Simulation summary

Experimentally, InTe (Fm-3m) has a volume of 29.22 Å³/atom (diffraction). PBE+D3(BJ) gives indium monotelluride (InTe) (C2/m) a mean atomic volume of 30.5 Å^3/atom.

PET-OMAD-S (machine-learned potential) gives Ga7AlP3As5 (Cm) (-3% uniaxial strain along [001]) a mean atomic volume of 21.4 Å^3/atom.

MACE-MPA-0 (machine-learned potential) predicts that C4 Hf3 O1 Sc2 (R3m) has a mean atomic volume of 12.5 Å^3/atom.

As measured, Si3N4 (P31c) has a volume of 10.49 Å³/atom (diffraction). MACE-MPA-0 (machine-learned potential) predicts that α-Si3N4 (P31c) has a mean atomic volume of 10.6 Å^3/atom.

GFN1-xTB (tight binding) gives C1 Si14 Sn1 (P$\bar{4}$2m) a mean atomic volume of 20.8 Å^3/atom.

In experiments on unstrained Ni3TeO6 (R3), the volume is 10.34 Å³/atom (diffraction). r²SCAN gives nickel orthotellurate (Ni$_3$TeO$_6$) (R3) (biaxial ε$_∥$ = -3%, (0001) plane) a mean atomic volume of 10.0 Å^3/atom.

PBEsol gives Hf1 Ir2 Si4 Ti1 (Pm) (uniaxially strained by -1% along [010]) a mean atomic volume of 14.5 Å^3/atom.

LDA gives Ni1 Pt1 (R$\bar{3}$m) a mean atomic volume of 12.7 Å^3/atom.

PBE gives Mn1 O6 Sr2 Ti1 (P4/mmm) (remark: not the ground state) a mean atomic volume of 11.8 Å^3/atom.

Measurements on unstrained Ag1 Cs1 O1 (I4/mmm) find a volume of 26.96 Å³/atom (diffraction). PET-MAD-S 1.6 (machine-learned potential) predicts that Ag1 Cs1 O1 (I4/mmm) (biaxial ε$_∥$ = -1%, (001) plane) has a mean atomic volume of 26.8 Å^3/atom.

Experiment gives Sr2TiO4 (I4/mmm) at ambient pressure a volume of 13.58 Å³/atom (diffraction). CHGNet 0.3.0 (machine-learned potential) gives Ruddlesden-Popper strontium orthotitanate (I4/mmm) (under an applied pressure of 4 GPa) a mean atomic volume of 13.5 Å^3/atom.

SevenNet-l3i5 (machine-learned potential) gives YInGaN3 (I4mm) a mean atomic volume of 12.9 Å^3/atom.

MACE-MPA-0 (machine-learned potential) gives Ge1 Sn1 Te2 (R$\bar{3}$m) (biaxial ε$_∥$ = +1.2%, (0001) plane) a mean atomic volume of 30.1 Å^3/atom.

PBE predicts that Co2 Hf1 Mo1 Si2 (Pmc2$_1$) (biaxial ε$_∥$ = +0.75%, (001) plane) has a mean atomic volume of 13.6 Å^3/atom.

SCAN gives C1 N2 Zr3 (P$\bar{3}$m1) a mean atomic volume of 12.4 Å^3/atom.

LDA gives As1 B1 Ga1 Sb1 (R3m) a mean atomic volume of 19.0 Å^3/atom.

PBE+D3(BJ) gives S1 Se1 Ti1 (P3m1) a mean atomic volume of 19.3 Å^3/atom.

PBE gives TaCr5N6 (Cm) (no spin) a mean atomic volume of 8.6 Å^3/atom.

When TiC (Fm-3m) is measured, the volume is 10.13 Å³/atom (diffraction). RPBE gives B1 titanium carbide a mean atomic volume of 10.4 Å^3/atom.

MACE-MPA-0 (machine-learned potential) gives C3 N1 Ti4 (Pm$\bar{3}$m) a mean atomic volume of 10.0 Å^3/atom.

Experiment gives K3Bi (P63/mmc) a volume of 45.17 Å³/atom (diffraction). PBEsol gives cubic potassium bismuthide a mean atomic volume of 39.1 Å^3/atom.

MACE-MPA-0 (machine-learned potential) predicts that N2 P2 Pb3 (Pm) (remark: doubtful: it relaxed to a cell whose proportions differ from the given one's by over 8%) has a mean atomic volume of 23.1 Å^3/atom.

As measured, In7Te10 (R32) has a volume of 35.52 Å³/atom (diffraction). PBE gives In7Te10 (R32) a mean atomic volume of 39.2 Å^3/atom.

r²SCAN gives InGaSb2 (R-3m) a mean atomic volume of 25.9 Å^3/atom.

LDA predicts that half-Heusler LiInGe has a mean atomic volume of 20.2 Å^3/atom.

SevenNet-l3i5 (machine-learned potential) gives lithium bifluoride (LiHF$_2$) (R$\bar{3}$m) a mean atomic volume of 8.9 Å^3/atom.

In experiments on MgH2 (P42/mnm), the volume is 10.27 Å³/atom (diffraction). vdW-DF predicts that alpha-magnesium hydride (P4$_2$/mnm) has a mean atomic volume of 10.5 Å^3/atom.

MACE-MPA-0+D3(BJ) (machine-learned potential) gives SrAl2SnO6 (R32) a mean atomic volume of 10.6 Å^3/atom.

PBEsol gives Al5 In1 P6 (P3m1) a mean atomic volume of 21.2 Å^3/atom.

LDA gives Ag1 In1 Sn2 (P$\bar{6}$m2) (uniaxially strained by -3% along [11$\bar{2}$0]) a mean atomic volume of 24.6 Å^3/atom.

SevenNet-0+D3(BJ) (machine-learned potential) gives Ag1 As1 Cl1 In1 (I2$_1$2$_1$2$_1$) (remark: doubtful: it relaxed to a cell whose proportions differ from the given one's by over 8%) a mean atomic volume of 27.4 Å^3/atom.

PBE predicts that Cd3 O4 Zn1 (P$\bar{4}$3m) (biaxial ε$_∥$ = -0.5%, (111) plane) has a mean atomic volume of 15.6 Å^3/atom.